PBEsol gives Mg2Pb4Se5Te (P3m1, trigonal) (remark: without LO-TO splitting) a highest-frequency Γ mode without LO–TO splitting of 271 cm⁻¹.

r2SCAN gives Ca6S5Se (C2/m, monoclinic) (-3% uniaxial strain along [100]) (remark: without LO-TO splitting) a highest-frequency Γ mode without LO–TO splitting of 281 cm⁻¹.

PBEsol predicts that ZnCd4S2Se3 (R3m, rhombohedral) (remark: without LO-TO splitting) has a highest-frequency Γ mode without LO–TO splitting of 291 cm⁻¹.

SevenNet-l3i5 (machine-learned potential) predicts that LuAuF6 (R-3, rhombohedral) (remark: doubtful: it relaxed to a cell whose proportions differ from the given one's by over 8%; without LO-TO splitting) has a highest-frequency Γ mode without LO–TO splitting of 497 cm⁻¹.

r2SCAN predicts that ZrAuMg4 (P6/mmm, hexagonal) (remark: without LO-TO splitting) has a highest-frequency Γ mode without LO–TO splitting of 325 cm⁻¹.

r2SCAN gives K3Cl2Br (P-3m1, trigonal) (remark: without LO-TO splitting) a highest-frequency Γ mode without LO–TO splitting of 180 cm⁻¹.

r2SCAN gives aluminum monoxycarbide (I-42d, tetragonal) (-2% uniaxial strain along [100]) (remark: without LO-TO splitting) a highest-frequency Γ mode without LO–TO splitting of 836 cm⁻¹.

PBEsol predicts that CaPdH6 (R-3m, rhombohedral) (remark: without LO-TO splitting) has a highest-frequency Γ mode without LO–TO splitting of 1972 cm⁻¹.

LDA predicts that CuSnBiTe (R3m, rhombohedral) (remark: without LO-TO splitting) has a highest-frequency Γ mode without LO–TO splitting of 196 cm⁻¹.

MACE-MPA-0 (machine-learned potential) gives MoFe3Si2 (P4/mmm, tetragonal) (+1.6% uniaxial strain along [001]) (remark: without LO-TO splitting) a highest-frequency Γ mode without LO–TO splitting of 304 cm⁻¹.

HSEsol gives PdCd (Pm-3m, cubic) (remark: without LO-TO splitting) a highest-frequency Γ mode without LO–TO splitting of 171 cm⁻¹.

HSE06 gives Mg2Cd3STe4 (R3m, rhombohedral) (remark: without LO-TO splitting) a highest-frequency Γ mode without LO–TO splitting of 301 cm⁻¹.

r2SCAN gives HfV4 (C2/m, monoclinic) (remark: doubtful: it relaxed to a cell whose proportions differ from the given one's by over 8%; without LO-TO splitting) a highest-frequency Γ mode without LO–TO splitting of 273 cm⁻¹.

HSE12 gives Rb4Li2BiSb (Amm2, orthorhombic) (remark: without LO-TO splitting) a highest-frequency Γ mode without LO–TO splitting of 429 cm⁻¹.

PET-OMat-S (machine-learned potential) predicts that Ru3CoNi2 (Pmmm, orthorhombic) (on the lattice of Fe3CoNi2) (remark: without LO-TO splitting) has a highest-frequency Γ mode without LO–TO splitting of 293 cm⁻¹.

PBEsol gives KSr2O6I (R-3, rhombohedral) (+1.5% biaxial strain in the (11-20) plane, other dimensions held) (remark: without LO-TO splitting) a highest-frequency Γ mode without LO–TO splitting of 681 cm⁻¹.

PBEsol predicts that Ba3CaTe4 (Cmmm, orthorhombic) (+2% biaxial strain in the (001) plane, other dimensions held) (remark: without LO-TO splitting) has a highest-frequency Γ mode without LO–TO splitting of 148 cm⁻¹.

HSE06 predicts that Y2LuAlO (P4/mmm, tetragonal) (remark: without LO-TO splitting) has a highest-frequency Γ mode without LO–TO splitting of 408 cm⁻¹.

PET-OMat-S (machine-learned potential) predicts that Nb2FePtSn2 (I-42d, tetragonal) (+3% biaxial strain in the (100) plane) (remark: without LO-TO splitting) has a highest-frequency Γ mode without LO–TO splitting of 246 cm⁻¹.

rVV10 gives LuSbI6 (C2, monoclinic) (-1% biaxial strain in the (001) plane) (remark: without LO-TO splitting) a highest-frequency Γ mode without LO–TO splitting of 154 cm⁻¹.

r2SCAN predicts that InGaAl4N3P3 (Cm, monoclinic) (-1.5% uniaxial strain along [100]) (remark: without LO-TO splitting) has a highest-frequency Γ mode without LO–TO splitting of 708 cm⁻¹.

PBEsol predicts that BaSrMgWO6 (F-43m, cubic) (at 2.5 GPa) (remark: without LO-TO splitting) has a highest-frequency Γ mode without LO–TO splitting of 847 cm⁻¹.

r2SCAN gives indium niobate (P21/c, monoclinic) (remark: without LO-TO splitting) a highest-frequency Γ mode without LO–TO splitting of 829 cm⁻¹. Measurements on InNbO4 (P2/c) find a highest zone-centre phonon of 817 cm⁻¹ (powder, Raman spectroscopy).

r2SCAN gives Ga5P3Sb2 (R3m, rhombohedral) (+1.6% uniaxial strain along [11-20]) (remark: without LO-TO splitting) a highest-frequency Γ mode without LO–TO splitting of 363 cm⁻¹.

r2SCAN gives Mg2ZnC3N6 (C2/m) (at 16 GPa) (remark: without LO-TO splitting) a highest-frequency Γ mode without LO–TO splitting of 2212 cm⁻¹.

BEEF-vdW predicts that Rh2AgZn3 (Cmmm) (remark: without LO-TO splitting) has a highest-frequency Γ mode without LO–TO splitting of 214 cm⁻¹.

PET-OMat-S (machine-learned potential) predicts that Sr4Au2N (I4/mmm, tetragonal) (remark: without LO-TO splitting) has a highest-frequency Γ mode without LO–TO splitting of 289 cm⁻¹.

optB86b-vdW gives lithium metatitanate (Cmmm, orthorhombic) (remark: without LO-TO splitting) a highest-frequency Γ mode without LO–TO splitting of 649 cm⁻¹.

r2SCAN predicts that Nb11Ni (Immm, orthorhombic) (remark: without LO-TO splitting) has a highest-frequency Γ mode without LO–TO splitting of 238 cm⁻¹.

HSE06 predicts that CaIrCoSi2 (I-4m2, tetragonal) (remark: without LO-TO splitting) has a highest-frequency Γ mode without LO–TO splitting of 428 cm⁻¹.

PBEsol gives Na4H2O2BrCl (Pm, monoclinic) (-1% uniaxial strain along [010]) (remark: without LO-TO splitting) a highest-frequency Γ mode without LO–TO splitting of 3619 cm⁻¹.

HSE06 gives LiVCoAl (F-43m, cubic) (+2.4% biaxial strain in the (001) plane, other dimensions held) (remark: without LO-TO splitting) a highest-frequency Γ mode without LO–TO splitting of 521 cm⁻¹.